* ordered SnS0.5Se1.5, atomically thin sheet: GGA-PBE formation energy per atom -0.3 eV per atom
* chromium nitride (CrN) (space group I4/mmm), +1% biaxial strain in the (001) plane, other dimensions held: LDA (remark: doubtful) density of states within about 0.4 eV of the Fermi energy 0.718 states/eV per atom
* Ba3SrSn2O8 (space group Amm2): GGA-PBEsol me* 0.38 m₀
* rutile vanadium dioxide, -0.8% biaxial strain in the (100) plane: r²SCAN density of states within about 0.2 eV of the Fermi energy 0.426 states/eV per atom, spin polarisation of the electronic states near the Fermi level 100 %, largest local magnetic moment (spin contribution) 1.103 Bohr magnetons
* copper antimony disulfide (CuSbS2) (space group R3m), at 8 GPa: SevenNet-0 (machine-learned potential) cell volume per atom 20 Å³ per atom [experiment: CuSbS2 (Pnma) at ambient pressure: volume = 20.69 Å³/atom (diffraction)]
* ordered Mg0.75Zn0.25O (space group P4/mmm): GGA-PBEsol (remark: doubtful: it includes the strain energy of another functional's geometry) energy difference ΔE with respect to the R-3m phase -2.76 meV per atom
* SnMoSe3Te, atomically thin sheet: optB88-vdW density of states within about 0.2 eV of the Fermi energy 0.409 states/eV per atom
* ordered GaTe0.25Se0.25S0.5 (space group Cm): GGA-PBEsol relative energy vs. Fmm2 ordering -5.695 meV per atom
* Y2ScAlO6 (space group P-6m2): GGA-PBEsol me* 0.88 m₀
* ordered LiTa0.5Nb0.5O3 (space group C2), +3% uniaxial strain along [001], other dimensions held: PW91 (remark: doubtful) directional harmonic mean hole mass ⟨1/mh*⟩⁻¹ 1.619 m₀
* ZrRu3C (space group Pm-3m), at 2 GPa: GGA-PBEsol (remark: without LO-TO splitting) highest-frequency Γ mode without LO–TO splitting 555 cm⁻¹
* HfSiC2 (space group P3m1): GGA-PBE directional harmonic mean hole mass ⟨1/mh*⟩⁻¹ 0.862 m₀, Hill shear modulus 47.19 GPa, VRH Young's modulus 129.3 GPa, elastic tensor component C11 285.7 GPa, elastic tensor component C12 94.81 GPa
* Mg2ZnO3 (space group P-3m1), +0.8% uniaxial strain along [1-100]: r²SCAN me* 0.34 m₀
* Hf2CTa (space group Imm2): WC density of states within about 0.2 eV of the Fermi energy 0.780 states/eV per atom, average Fermi velocity 2.795 10⁵ m/s
* InCuO (space group Cmme): GGA-PBE (remark: doubtful) density of states within about 0.2 eV of the Fermi energy 0.072 states/eV per atom
* cubic LaAlO3 (space group Pm-3m), -1.5% uniaxial strain along [110]: CHGNet 0.3.0+D3(BJ) (machine-learned potential) ΔE vs. the undeformed cell 2.111 meV per atom, uniaxial normal stress (compression negative) -4.140 GPa